## Al1 Co1 Mn2 in F-43m, applied [110]–[001] shear of +3%
r2SCAN+rVV10 results
energy relative to the unstrained cell: 4.414 meV/atom
shear stress: 3.682 GPa

## tetragonal hafnium oxide, under uniaxial strain of +3% in the [001] direction
MACE-MPA-0 (machine-learned potential) results
volume: 11.5 Å³/atom
measured: unstrained HfO2 (P21/c): volume 11.53 Å³/atom (diffraction)

## Ag2TlGaSSe3 in P1
PET-OMAD-S (machine-learned potential) results
energy of formation: -0.29 eV/atom

## F6 Fe1 V1 in R-3
HSE06 results
calculated band gap: 2.48 eV

## SrCu2O3 in Pmmn, -0.5% uniaxial strain along [001]
HSE06 results
volume: 13.2 Å³/atom

## Ti6AgIn in Pm-3
r2SCAN+D3(BJ)-ATM results
volume: 17.1 Å³/atom

## ilmenite-type zinc metagermanate, +3% (11-20) biaxial strain, out-of-plane dimension fixed
HSE06 results
calculated band gap: 3.89 eV

## F1 H4 Li5 in C2/m
r2SCANh results
calculated band gap: 5.37 eV

## In3 Li1 Mn4 Sn4 in I4mm
HSE06 results
volume: 23.1 Å³/atom

## arsenic triselenide in P-3m1, under biaxial strain of +1.6% in the (0001) plane
r2SCAN+D3(BJ) results
lowest optical phonon at the zone centre (negative if imaginary): -29.54 cm⁻¹

## MoRu in Pm-3m, on the lattice of VRu
r2SCAN results
density of states within about 0.2 eV of the Fermi level: 1.772 states/eV per atom
mean Fermi velocity: 3.936 10⁵ m/s

## zinc blende cadmium selenide
M08-HX results
calculated smallest direct gap: 3.752 eV
measured: band gap 1.7 eV (zincblende, 300 K)

## Ge3 S1 Se4 Sn2 in R3m
r2SCAN results
remark: doubtful: it relaxed to a cell whose proportions differ from the given one's by over 8%
mean electron mass: 0.26 m_e

## Al2 Ga1 N4 Sc1 in Cmmm, at 4 gigapascals
PET-OMat-S (machine-learned potential) results
volume: 9.5 Å³/atom

## ordered Ba$_{0.5}$Ca$_{0.5}$Si$_2$ in I-4m2
PET-OMat-S (machine-learned potential) results
energy of formation: -0.32 eV/atom

## WRu3Al2 in P4/mmm, +2% biaxial strain in the (100) plane, other dimensions held
PET-OMat-S (machine-learned potential) results
mean in-plane stress, positive in tension: 9.050 GPa

## NiSe2 in P-3m1
rVV10 results
lattice constant a: 3.629 Å
lattice constant c: 4.999 Å
density: 6.308 g/cm³
mean distance to the nearest neighbour: 2.435 Å
mean distance from Se to its 3 nearest neighbours: 2.435 Å
measured: NiSe2 (pyrite, Pa-3): density 6.72 g/cm³ (powder, 298 K, pycnometry)

## RhAgCu2 in Pmm2
mBEEF results
density of states within about 0.2 eV of the Fermi level: 0.767 states/eV per atom
mean Fermi velocity: 3.477 10⁵ m/s

## ordered In$_{0.25}$Ga$_{0.75}$N in Pmm2
BEEF-vdW results
lowest optical phonon at the zone centre (negative if imaginary): 111.2 cm⁻¹

## Hg1 Se4 Sn2 Zn1 in C2/m
PBEsol results
energy of formation: -0.34 eV/atom

## La1 Lu1 Sb1 Te1 in R3m
r2SCAN results
calculated band gap: 0.00 eV

## Al1 As1 In1 P1 in R3m
r2SCAN results
remark: without LO-TO splitting
top optical phonon: 419 cm-1

## bismuth sulfoiodide in C2/m
r2SCAN+D3(BJ) results
volume: 31.6 Å³/atom
measured: BiSI (Pnma): volume 29.62 Å³/atom (diffraction)

## Al3 Co1 Ga2 Sc3 in P-62m
HSE12s results
calculated band gap: 0.00 eV

## 2H-CuAlO2 in P63/mmc
PBEsol results
remark: without LO-TO splitting
top optical phonon: 835 cm-1
measured: CuAlO2 (rhombohedral delafossite, R-3m): highest zone-centre phonon 767.2 cm⁻¹ (Raman spectroscopy)

## YRu2GeAs in I4mm
MACE-MPA-0 (machine-learned potential) results
elastic constant C44: 44.55 GPa
Poisson's ratio (Hill average): 0.306
longitudinal speed of sound in a polycrystal: 5.173 km/s
transverse speed of sound in a polycrystal: 2.735 km/s
elastic Debye temperature: 348.1 K

## Cr1 Se4 Te2 W2 in P3m1, under uniaxial strain of -2.4% in the [0001] direction
rVV10 results
remark: not the ground state; doubtful; without LO-TO splitting
top optical phonon: 327 cm-1

## Be4 Cd2 S5 Se1 in R3m
PET-OMAD-S (machine-learned potential) results
remark: without LO-TO splitting
top optical phonon: 635 cm-1

## NiAgIn4 in P4/mmm
rev-vdW-DF2 results
density of states within about 0.2 eV of the Fermi level: 0.395 states/eV per atom

## lithium hexafluoroarsenate in Fm-3m
HSE06 results
remark: without LO-TO splitting
top optical phonon: 713 cm-1
measured: LiAsF6 (R-3): highest zone-centre phonon 712 cm⁻¹ (powder, infrared absorption)

## CsAg2RhF6 in R-3
PET-MAD-S 1.6+D3(BJ) (machine-learned potential) results
remark: without LO-TO splitting
top optical phonon: 525 cm-1

## Ni3 Ti2 in C2/m
MACE-MPA-0 (machine-learned potential) results
lowest optical phonon at the zone centre (negative if imaginary): 119.4 cm⁻¹